Computed values

At the r2SCAN shifted to the HSE06 gap level, CdH₂P₂O₇ (C2/c) shows a static index of refraction (electronic only) of 1.60, a high-frequency dielectric constant of 2.55, a refractive index at 589 nm of 1.61, a birefringence in the long-wavelength limit of 0.067, a double refraction for 589 nm light of 0.068 and a reciprocal dispersive power of 79.

At the r2SCAN shifted to the HSE06 gap level, Y₄AlSiO₈N (P2₁/c) shows a static index of refraction (electronic only) of 1.85, a high-frequency dielectric constant of 3.42, a refractive index at 589 nm of 1.88, a birefringence in the long-wavelength limit of 0.019, a double refraction for 589 nm light of 0.021 and a reciprocal dispersive power of 47.

According to r2SCAN shifted to the HSE06 gap, Cm2O2(SO4) (C2/c) has a static index of refraction (electronic only) of 1.90, a high-frequency dielectric constant of 3.63, a refractive index at 589 nm of 1.93, a birefringence in the long-wavelength limit of 0.044, a double refraction for 589 nm light of 0.048 and a reciprocal dispersive power of 59.

According to r2SCAN shifted to the HSE06 gap + SOC, Tl₄BrCl₃ (Pmmm) has a static index of refraction (electronic only) of 2.36, a high-frequency dielectric constant of 5.58, a refractive index at 589 nm of 2.54, a birefringence in the long-wavelength limit of 0.002, a double refraction for 589 nm light of 0.009 and a direct-transition absorption onset at α = 1 × 10⁴ cm⁻¹ of 2.43 eV.

At the r2SCAN+rVV10 shifted to the HSE06 gap level, LaIn₃Se₆ (P2₁/m) shows a static index of refraction (electronic only) of 3.08, a high-frequency dielectric constant of 9.51, a refractive index at 589 nm of 3.47, a birefringence in the long-wavelength limit of 0.143, a double refraction for 589 nm light of 0.125 and a direct-transition absorption onset at α = 1 × 10⁴ cm⁻¹ of 1.27 eV.

According to r2SCAN shifted to the HSE06 gap, Ca₂CuO₂F₂ (I4/mmm) has a static index of refraction (electronic only) of 1.99, a high-frequency dielectric constant of 3.95, a refractive index at 589 nm of 2.13, a birefringence in the long-wavelength limit of 0.482, a double refraction for 589 nm light of 0.653 and a direct-transition absorption onset at α = 1 × 10⁴ cm⁻¹ of 3.55 eV.

At the r2SCAN+rVV10 shifted to the HSE06 gap level, LiZnI₃ (P-1) shows a static index of refraction (electronic only) of 1.95, a high-frequency dielectric constant of 3.81, a refractive index at 589 nm of 2.01, a birefringence in the long-wavelength limit of 0.057, a double refraction for 589 nm light of 0.065 and a reciprocal dispersive power of 23.

According to r2SCAN shifted to the HSE06 gap, Sr3Al2TiO8 (P-3m1) has a static index of refraction (electronic only) of 1.89, a high-frequency dielectric constant of 3.57, a refractive index at 589 nm of 1.93, a birefringence in the long-wavelength limit of 0.038, a double refraction for 589 nm light of 0.039 and a reciprocal dispersive power of 29.

According to r2SCAN shifted to the HSE06 gap, matlockite-type strontium fluoride chloride (P4/nmm) has a static index of refraction (electronic only) of 1.67, a high-frequency dielectric constant of 2.78, a refractive index at 589 nm of 1.68, a birefringence in the long-wavelength limit of 0.015, a double refraction for 589 nm light of 0.016 and a reciprocal dispersive power of 61. In the lab, it shows a refractive index of 1.627 (tetragonal, at 589 nm, along c) and an electronic permittivity of 2.645 (along c).

At the r2SCAN shifted to the HSE06 gap level, LiAgHfCl₆ (P-31c) shows a static index of refraction (electronic only) of 1.88, a high-frequency dielectric constant of 3.54, a refractive index at 589 nm of 1.93, a birefringence in the long-wavelength limit of 0.005, a double refraction for 589 nm light of 0.009 and a reciprocal dispersive power of 28.

At the r2SCAN+rVV10 shifted to the HSE06 gap level, RbKSnCl4 (I4mm) shows a static index of refraction (electronic only) of 1.92, a high-frequency dielectric constant of 3.70, a refractive index at 589 nm of 2.45, a birefringence in the long-wavelength limit of 0.220, a double refraction for 589 nm light of 0.885 and a direct-transition absorption onset at α = 1 × 10⁴ cm⁻¹ of 2.02 eV.

At the r2SCAN+U+rVV10 shifted to the HSE06 gap level, TlVSbCl₆ (P312) shows a static index of refraction (electronic only) of 1.99, a high-frequency dielectric constant of 3.97, a refractive index at 589 nm of 2.08, a birefringence in the long-wavelength limit of 0.027, a double refraction for 589 nm light of 0.031 and a reciprocal dispersive power of 14.

At the r2SCAN shifted to the HSE06 gap level, silver neptunyl(V) selenite (P-1) shows a static index of refraction (electronic only) of 1.97, a high-frequency dielectric constant of 3.88, a refractive index at 589 nm of 2.01, a birefringence in the long-wavelength limit of 0.124, a double refraction for 589 nm light of 0.130 and a reciprocal dispersive power of 35.

According to r2SCAN+rVV10 shifted to the HSE06 gap, Ge₂IBr₃ (C2/m) has a static index of refraction (electronic only) of 2.46, a high-frequency dielectric constant of 6.07, a refractive index at 589 nm of 2.65, a birefringence in the long-wavelength limit of 0.149, a double refraction for 589 nm light of 0.196 and a reciprocal dispersive power of 10.

According to r2SCAN+U+rVV10 shifted to the HSE06 gap, RbMnPuCl6 (P-31c) has a static index of refraction (electronic only) of 1.62, a high-frequency dielectric constant of 2.63, a refractive index at 589 nm of 1.64, a birefringence in the long-wavelength limit of 0.029, a double refraction for 589 nm light of 0.032 and a reciprocal dispersive power of 52.

At the r2SCAN shifted to the HSE06 gap level, CaCrH5 (Pnma) shows a static index of refraction (electronic only) of 2.39, a high-frequency dielectric constant of 5.69, a refractive index at 589 nm of 2.75, a birefringence in the long-wavelength limit of 0.028, a double refraction for 589 nm light of 0.248 and a direct-transition absorption onset at α = 1 × 10⁴ cm⁻¹ of 1.69 eV.